Calculated properties

We ran DFT (PBEsol) on WMoRu2Co4 in Amm2, no. 38 ((001) plane strained biaxially by +3%, remaining dimensions unchanged) and found that its density of states within about 0.2 eV of the Fermi level is 0.900 states/eV per atom, its energy relative to the unstrained cell is 46.40 meV/atom and its mean in-plane stress, positive in tension is 19.28 GPa.
When PbSn in R-3m, no. 166 (+3% (10-10) biaxial strain) is calculated with DFT (PBEsol), the density of states within about 0.2 eV of the Fermi level is 0.527 states/eV per atom, the mean Fermi velocity is 12.96 10⁵ m/s and the mean in-plane stress, positive in tension is 1.009 GPa.
We ran rSCAN on Fe2PtPd in Pmmm, no. 47 and found that its density of states within about 0.2 eV of the Fermi level is 0.601 states/eV per atom, its mean Fermi velocity is 4.902 10⁵ m/s, its spin polarisation near the Fermi level is -52.41 % and its largest spin moment on one atom is 3.176 μB.
When Ta2ZnSn in Pmmm (+1.6% biaxial strain in the (001) plane) is calculated with SCAN, the density of states within about 0.2 eV of the Fermi level is 0.511 states/eV per atom.
We ran DFT (LDA) on WMoO2S2 in P-6m2, no. 187 (at a pressure of 4 GPa) and found that its density of states within about 0.2 eV of the Fermi level is 0.125 states/eV per atom.
When tantalum ditelluride (TaTe2) in R-3m, no. 166 is calculated with PBE+D3(BJ), the density of states within about 0.2 eV of the Fermi level is 0.639 states/eV per atom, the mean Fermi velocity is 5.023 10⁵ m/s, the Drude plasma energy (mean over directions) is 4.175 eV, the Drude plasma energy (in the basal plane) is 4.806 eV, the Drude plasma energy (along c) is 2.466 eV and the resistivity times mean free path, ρλ (mean over directions) is 14.73 10⁻¹⁶ Ω m². In the lab, TaTe2 (C2/m) shows a plasma energy of 2.83 eV (in the basal plane, 300 K, ab-plane reflectance).
When TaPtSe4 in P2/m, no. 10 is calculated with rVV10, the density of states within about 0.2 eV of the Fermi level is 0.572 states/eV per atom.
When Au3Ag3Sb2 in P-6m2, no. 187 is calculated with PW91, the density of states within about 0.2 eV of the Fermi level is 0.285 states/eV per atom.
We ran DFT (LDA) on germanium diselenide (GeSe2) in P-3m1, no. 164 and found that its density of states within about 0.2 eV of the Fermi level is 0.284 states/eV per atom, its mean Fermi velocity is 3.451 10⁵ m/s, its shear modulus (Hill average) is 17.47 GPa, its Young's modulus (Hill average) is 45.40 GPa, its elastic constant C11 is 118.8 GPa and its elastic constant C12 is 44.38 GPa. Measurements on GeSe2 (amorphous) find a shear modulus of 11 GPa and a Young's modulus of 27.5 GPa.
We ran PBE+D3(BJ) on Si4C3Ge in Amm2, no. 38 and found that its density of states within about 0.2 eV of the Fermi level is 0.097 states/eV per atom.
We ran DFT (LDA) on copper gallium disulfide (CuGaS2) in P3m1, no. 156 and found that its density of states within about 0.2 eV of the Fermi level is 0.154 states/eV per atom and its mean Fermi velocity is 2.316 10⁵ m/s.
We ran DFT (r2SCAN) on Li2Ag in P6/mmm, no. 191 and found that its density of states within about 0.2 eV of the Fermi level is 0.318 states/eV per atom and its mean Fermi velocity is 8.659 10⁵ m/s.
When Ba2TaOsO6 in P4/mmm is calculated with rSCAN, the density of states within about 0.2 eV of the Fermi level is 0.398 states/eV per atom.
We ran rev-vdW-DF2 on Nb2Si3C3Sn2 in P3m1, no. 156 and found that its density of states within about 0.2 eV of the Fermi level is 0.689 states/eV per atom.
We ran DFT (LDA) on IrCoAl2 in Fm-3m, no. 225 and found that its density of states within about 0.2 eV of the Fermi level is 0.400 states/eV per atom and its mean Fermi velocity is 3.666 10⁵ m/s.
When Cu4AuAgSn4 in Pm, no. 6 (in the Pd4AuAgSn4 lattice) is calculated with DFT (r2SCAN), the density of states within about 0.2 eV of the Fermi level is 0.341 states/eV per atom.
We ran DFT (PBEsol) on HfTiSi2 in Pmmm and found that its density of states within about 0.2 eV of the Fermi level is 0.490 states/eV per atom and its mean Fermi velocity is 4.614 10⁵ m/s.
When B32 LiIn is calculated with DFT (PBEsol), the density of states within about 0.2 eV of the Fermi level is 0.218 states/eV per atom and the mean Fermi velocity is 5.773 10⁵ m/s.
We ran DFT (PBEsol) on CSi5 in P3m1 (at 3 GPa) and found that its density of states within about 0.2 eV of the Fermi level is 0.146 states/eV per atom.
We ran DFT (LDA) on zirconium silicon telluride (ZrSiTe) in P4/nmm, no. 129 (in the ZrGeTe lattice) and found that its density of states within about 0.2 eV of the Fermi level is 0.281 states/eV per atom.
When Pd4Au3Ag in C2/m, no. 12 is calculated with DFT (PBE), the density of states within about 0.2 eV of the Fermi level is 0.608 states/eV per atom.
We ran DFT (LDA) on WPtSi in Cmcm, no. 63 and found that its density of states within about 0.2 eV of the Fermi level is 0.610 states/eV per atom.
We ran DFT (PBEsol) on Ta4WC5 in R-3m and found that its density of states within about 0.2 eV of the Fermi level is 0.340 states/eV per atom.
When WMo in Cmmm, no. 65 ((100) plane strained biaxially by -3%, remaining dimensions unchanged) is calculated with RPBE, the density of states within about 0.2 eV of the Fermi level is 0.522 states/eV per atom.